## Ba₂ZrSnO₆ in Fm3̄m
MACE-MPA-0 (machine-learned potential) results
formation energy: -2.88 eV/atom

## Ti₇NiSi₈ in Cm, (100)-plane biaxial strain: +1.6%
WC results
DOS near E_F (about ±0.4 eV): 0.523 states/eV per atom

## K₃Re₂OBr₁₀ in I4/mmm, ε_[001] = -2%, uniaxial
DFT (PBEsol) results
a-axis lattice constant: 7.444 angstrom
c lattice constant: 17.33 angstrom
ρ_calc: 4.514 g/cm3
average nearest-neighbour interatomic distance: 2.564 angstrom
shortest O nearest-neighbour distance: 1.833 angstrom
maximum first-shell bond length around oxygen: 1.833 angstrom

## Ga₃NO₃ in R3̄m, ε_[112̄0] = +1%, uniaxial
CHGNet 0.3.0 (machine-learned potential) results
total energy per atom referenced to zero strain: 0.486 meV per atom
stress along the uniaxial loading direction (positive for tension): 1.478 GPa

## SrWO₂Se in P4/mmm
PET-OMat-S (machine-learned potential) results
C44: 13.09 GPa
Hill-averaged Poisson ratio: 0.330

## FeRhPtAl in Pmmm
LAK results
DOS near E_F (about ±0.2 eV): 0.572 states/eV per atom
average v_F: 3.511 10⁵ m/s
spin polarization near the Fermi level: -69.28 %
largest local spin magnetic moment μ_spin: 3.395 μB

## SbIn₂Bi₃ in P6̄m2
DFT (PBE) results
formation energy: 0.11 eV/atom

## L12 ZrIr3 in Pm-3m, -0.5% biaxial strain in the (001) plane
MACE-MPA-0 (machine-learned potential) results
remark: without LO-TO splitting
highest-frequency Γ mode without LO–TO splitting: 197 cm^-1

## O3-NaRhO₂ in R3̄m, (0001)-plane biaxial strain: +1.5%
DFT (PBE) results
cell volume per atom: 11.4 Å³/atom
expt.: unstrained NaRhO2 (R-3m): volume 10.75 Å³/atom (diffraction)

## Ta5V2C6Si in R3m
r2SCAN meta-GGA results
DOS near E_F (about ±0.4 eV): 0.448 states/eV per atom

## RuCo₂NiSi₈ in P4/mmm
r2SCAN meta-GGA results
cell volume per atom: 13.2 Å³/atom

## half-Heusler HfPtGe
DFT (PBEsol) results
hole effective mass (harmonic mean over directions): 0.317 mₑ
shear modulus (VRH average): 65.78 GPa
isotropic Young's modulus in the Voigt–Reuss–Hill (VRH) scheme: 174.1 GPa
C11: 227.5 GPa
C12: 133.1 GPa

## Fe2Pd in P-6m2
EAM (force field) results
bulk modulus B_0: 137 GPa

## K₂SbNbO₆ in Pmm2
DFT (PBEsol) results
CBM effective mass: 0.25 mₑ

## Li₃Ni₄NbO₈ in C2/m, spins antiparallel between neighbouring (110) planes
DFT (PBE) results
ρ_calc: 5.330 g/cm3
average nearest-neighbour interatomic distance: 2.049 angstrom

## LuIn₃ in Pm3̄m, (001)-plane biaxial strain: -1.2%
DFT (PBEsol) results
ρ_calc: 9.533 g/cm3
average nearest-neighbour interatomic distance: 3.151 angstrom
shortest Lu nearest-neighbour distance: 3.151 angstrom
maximum first-shell bond length around lutetium: 3.187 angstrom
strain perpendicular to the (001) plane: 1.015 %

## Pb4STe3 in Pm
SevenNet-l3i5 (machine-learned potential) results
cell volume per atom: 33.8 Å³/atom

## LaPbAlSnO₆ in F4̄3m
LAK results
computed band gap: 4.20 eV

## Zn6S3SeTe2 in Pmm2
Stillinger-Weber (force field) results
minimum optical phonon frequency ω_min at the Γ point (imaginary modes negative): 43.31 cm^-1

## CaCuGeSe3 in P-6
PET-OMat-S (machine-learned potential) results
minimum optical phonon frequency ω_min at the Γ point (imaginary modes negative): -99.85 cm^-1

## Al₃B₃N₅As in Amm2
DFT-LDA results
cell volume per atom: 11.3 Å³/atom

## FeCoSi₄ in Fd3̄m
DFT (PBE) results
cell volume per atom: 12.9 Å³/atom

## GaAl₂N₃ in P3m1, P3m1 site ordering, fraction of unlike pairs = 33%
DFT-LDA results
a-axis lattice constant: 3.114 angstrom
c lattice constant: 15.08 angstrom
ρ_calc: 4.346 g/cm3
average nearest-neighbour interatomic distance: 1.892 angstrom

## CaBi₃ in Pm3̄m, at the lattice parameters of BaBi₃
DFT (PBEsol) results
average nearest-neighbour interatomic distance: 3.577 angstrom
average of the 12 shortest interatomic distances from the Ca site: 3.577 angstrom

## sodium antimonite in P4mm, (110)-plane biaxial strain: +2%
DFT (PBEsol) results
remark: doubtful
static dielectric constant κ: 20.4

## LaYAl2O6 in R32, +1.2% uniaxial strain along [11-20]
PET-MAD-S 1.6+D3(BJ) (machine-learned potential) results
stress along the uniaxial loading direction (positive for tension): 4.079 GPa

## MgZnSn₂O₆ in R3, (0001)-plane biaxial strain: +3.6%
DFT (PBEsol) results
remark: doubtful
total energy per atom referenced to zero strain: 29.96 meV per atom

## Ta₇NbC₂N₂ in Pm, (010)-plane biaxial strain: -2.4%
r2SCAN meta-GGA results
DOS near E_F (about ±0.4 eV): 0.350 states/eV per atom
total energy per atom referenced to zero strain: 27.66 meV per atom
average of the two in-plane principal stresses (tension taken as positive): -14.07 GPa

## InZn₄VO₇ in P6₃/mmc
PBE+U results
formation energy: -1.92 eV/atom

## In₃P₂As in I4̄m2, (100)-plane biaxial strain: +1.6%
GFN1-xTB (tight binding) results
cell volume per atom: 27.5 Å³/atom

## wurtzite zinc oxide in P6₃mc, ε_[0001] = -1%, uniaxial
DFT (PBE) results
a-axis lattice constant: 3.297 angstrom
c lattice constant: 5.253 angstrom
ρ_calc: 5.464 g/cm3
average nearest-neighbour interatomic distance: 2.001 angstrom
shortest Zn nearest-neighbour distance: 2.001 angstrom
maximum first-shell bond length around zinc: 2.009 angstrom
expt.: unstrained ZnO (hexagonal (6mm), P63mc): density 5.68 g/cm³ (single crystal); unstrained ZnO (wurtzite, P63mc): a = 3.25, c = 5.206 Å (powder, biosynthesised at pH 12, crystallite size about 15 nm, X-ray diffraction)

## Tl-2201 in I4/mmm, (100)-plane biaxial strain: -1.5%
SCAN results
remark: doubtful
DOS near E_F (about ±0.4 eV): 0.117 states/eV per atom